DFT results

DFT (r2SCAN) gives BaCu₂GeS₄ (P3₁21) a volume of 21.6 Å³ per atom. In experiments on BaCu2GeS4 (P31), the volume is 21.65 Å³/atom (diffraction).

DFT (r2SCAN) predicts that La₃CoO₇ (Cmcm) has a volume of 13.8 Å³ per atom.